Simulation summary

According to DFT-PBEsol, AlGa2Sb3 (space group P3m1) has an arithmetic mean of the Voigt and Reuss shear moduli of 30.40 GPa, a Young's modulus (Voigt–Reuss–Hill average) of 76.51 GPa, an elastic tensor component C11 of 98.66 GPa, an elastic tensor component C12 of 32.95 GPa and an elastic tensor component C13 of 26.78 GPa.
At the DFT-PBEsol level, KTaO3 (space group Pm-3m) shows an arithmetic mean of the Voigt and Reuss shear moduli of 129.0 GPa, a Young's modulus (Voigt–Reuss–Hill average) of 319.6 GPa, an elastic tensor component C11 of 455.7 GPa, an elastic tensor component C12 of 78.10 GPa and an elastic tensor component C44 of 99.50 GPa. Experimentally, it has a shear modulus of 124 GPa, a Young's modulus of 316 GPa, a C11 of 434.4 GPa (cubic perovskite, single crystal, Brillouin scattering), a C12 of 103 GPa (cubic, single crystal, 298 K) and a C44 of 99 GPa (cubic perovskite, single crystal, Brillouin scattering).
At the PET-OMAD-S (machine-learned potential) level, SnPdMgAg (space group F-43m) shows an arithmetic mean of the Voigt and Reuss shear moduli of 25.24 GPa, a Young's modulus (Voigt–Reuss–Hill average) of 69.73 GPa, an elastic tensor component C11 of 107.5 GPa, an elastic tensor component C12 of 92.86 GPa, an elastic tensor component C44 of 53.85 GPa and a ν_VRH of 0.381.
At the PET-MAD-S 1.6 (machine-learned potential) level, InAg2Au (space group P-3m1) shows an arithmetic mean of the Voigt and Reuss shear moduli of 21.62 GPa, a Young's modulus (Voigt–Reuss–Hill average) of 59.69 GPa, an elastic tensor component C11 of 100.3 GPa, an elastic tensor component C12 of 67.49 GPa, an elastic tensor component C13 of 72.19 GPa and an elastic tensor component C33 of 137.2 GPa.
At the DFT-PBEsol level, ZnCdSe2 (space group R3m) shows an arithmetic mean of the Voigt and Reuss shear moduli of 20.24 GPa, a Young's modulus (Voigt–Reuss–Hill average) of 54.28 GPa, an elastic tensor component C11 of 86.45 GPa, an elastic tensor component C12 of 41.25 GPa and an elastic tensor component C13 of 38.97 GPa.
At the DFT-PBEsol level, Zn2SSe (space group P-4m2) (-2% biaxial strain parallel to (001)) shows an arithmetic mean of the Voigt and Reuss shear moduli of 30.96 GPa, a Young's modulus (Voigt–Reuss–Hill average) of 81.98 GPa, an elastic tensor component C11 of 129.2 GPa, an elastic tensor component C12 of 38.38 GPa and an elastic tensor component C13 of 63.35 GPa.
At the PET-OMAD-S (machine-learned potential) level, WGe2Ru (space group Fm-3m) shows an arithmetic mean of the Voigt and Reuss shear moduli of 57.40 GPa, a Young's modulus (Voigt–Reuss–Hill average) of 158.3 GPa, an elastic tensor component C11 of 306.5 GPa, an elastic tensor component C12 of 174.5 GPa, an elastic tensor component C44 of 52.29 GPa and a ν_VRH of 0.379.
According to SevenNet-0 (machine-learned potential), BaCuAs (space group P-6m2) has an arithmetic mean of the Voigt and Reuss shear moduli of 21.76 GPa, a Young's modulus (Voigt–Reuss–Hill average) of 56.85 GPa, an elastic tensor component C11 of 91.07 GPa, an elastic tensor component C12 of 42.23 GPa, an elastic tensor component C13 of 27.42 GPa and an elastic tensor component C33 of 71.01 GPa.
At the DFT-PBEsol level, BGaAs2 (space group P-4m2) shows an arithmetic mean of the Voigt and Reuss shear moduli of 67.15 GPa, a Young's modulus (Voigt–Reuss–Hill average) of 163.5 GPa, an elastic tensor component C11 of 192.9 GPa, an elastic tensor component C12 of 28.66 GPa and an elastic tensor component C13 of 61.15 GPa.
According to DFT-PBEsol, Li2CaSiO4 (lithium calcium silicate) (space group I-42m) has an arithmetic mean of the Voigt and Reuss shear moduli of 55.93 GPa, a Young's modulus (Voigt–Reuss–Hill average) of 141.1 GPa, an elastic tensor component C11 of 226.8 GPa, an elastic tensor component C12 of 48.77 GPa and an elastic tensor component C13 of 73.02 GPa.
According to PET-OMAD-S (machine-learned potential), Al3InSb4 (space group R3m) has an arithmetic mean of the Voigt and Reuss shear moduli of 26.28 GPa, a Young's modulus (Voigt–Reuss–Hill average) of 66.83 GPa, an elastic tensor component C11 of 89.63 GPa, an elastic tensor component C12 of 30.89 GPa, an elastic tensor component C13 of 25.56 GPa and an elastic tensor component C33 of 95.12 GPa.
At the LAK level, TiSiO4 (titanium orthosilicate) (space group F-43m) shows an arithmetic mean of the Voigt and Reuss shear moduli of 33.53 GPa, a Young's modulus (Voigt–Reuss–Hill average) of 92.24 GPa, a ν_VRH of 0.376, a vL (polycrystal) of 9.486 km s⁻¹ and a shear sound speed (polycrystalline) of 4.234 km s⁻¹.